When FePd2PtNi4 (space group Pmmm) is calculated with v2-sregTM, the near-Fermi-level density of states (DOS, window half-width ≈ 0.2 eV) is 1.041 states/eV per atom, the spin polarization around the Fermi energy is -66.47 % and the maximum spin magnetic moment on a single atom is 3.076 μ_B.

We ran DFT (r2SCAN) on BaNi4InO7 (space group F-43m, No. 216) (ferromagnetic alignment) and found that its near-Fermi-level density of states (DOS, window half-width ≈ 0.4 eV) is 0.529 states/eV per atom, its spin polarization around the Fermi energy is -99.95 % and its maximum spin magnetic moment on a single atom is 1.691 μ_B.

When Zn5STe4 (space group I-4, No. 82) is calculated with SevenNet-0 (machine-learned potential) (remark: without LO-TO splitting), the highest optical phonon frequency at Γ is 225 cm^-1.

When C28F14S2 (space group P-1, No. 2) is calculated with HSE06+D3, the calculated direct gap Eg,dir is 2.290 eV.

We ran rVV10 on C5RuSe5 (space group C2/c, No. 15) and found that its volume per atom is 24.8 Å3/atom.

As measured, unstrained AgAlS2 (P3m1) has a volume of 18.14 Å³/atom (diffraction). We ran PET-OMat-S (machine-learned potential) on silver aluminium sulfide (space group P3m1, No. 156) (-0.5% strain applied along the [11-20] axis) (remark: doubtful: this method may have relaxed the cell to another structure than the given one) and found that its volume per atom is 18.7 Å3/atom.

We ran DFT (r2SCAN) on Co6CuAg (space group Pmm2) (at 2.5 GPa) and found that its cell parameter a is 4.099 Å, its b-axis lattice constant is 5.157 Å, its lattice parameter c is 4.384 Å, its crystallographic density Dx is 9.408 g/cm3, its nearest-neighbor distance averaged over all atoms is 2.446 Å and its min. Co–1NN distance is 2.387 Å.

When Pb8Si7C (space group R3m) is calculated with DFT (r2SCAN), the E_f is 0.56 eV per atom.